{"formula": "rhombohedral V6Mo", "sg": "R-3", "case": "(0001) plane strained biaxially by -1.5%", "xc": "MACE-MPA-0 (machine-learned potential)", "lowest optical phonon frequency at Γ (imaginary shown as negative) [1/cm]": 159.1}
{"formula": "Cd2Hg2S3Se", "sg": "Amm2", "xc": "DFT (r2SCAN)", "lowest optical phonon frequency at Γ (imaginary shown as negative) [1/cm]": 20.58, "isotropic average of the lattice thermal conductivity tensor at 300 K [W/mK]": 1.264, "average κL at 300 K (isotopically pure) [W/mK]": 1.274}
{"formula": "monoclinic ordered Hg0.5Zn0.5GeTe2", "sg": "C2/m", "xc": "DFT-PBEsol", "bulk elastic modulus [GPa]": 58}
{"formula": "tetragonal Ru2GeZn", "sg": "P4/mmm", "xc": "DFT-PBEsol", "remark": "without LO-TO splitting", "highest-frequency Γ mode without LO–TO splitting [1/cm]": 228}
{"formula": "KAgZnSeS", "sg": "P-1", "xc": "SOGGA", "directionally averaged hole effective mass (harmonic mean) [m₀]": 0.510}
{"formula": "tetragonal KCoO2", "sg": "P4/nmm", "xc": "DFT (r2SCAN)", "remark": "not the ground state", "V/N [A^3/atom]": 14, "experiment": "volume = 14.36 Å³/atom (diffraction)"}
{"formula": "rhombohedral In3GaN3Sb", "sg": "R3m", "xc": "DFT (r2SCAN)", "lowest optical phonon frequency at Γ (imaginary shown as negative) [1/cm]": 41.17}
{"formula": "monoclinic ordered Cd0.75Hg0.25S0.75Te0.25", "sg": "Pc", "xc": "DFT (r2SCAN)", "E_f [eV atom⁻¹]": -0.6}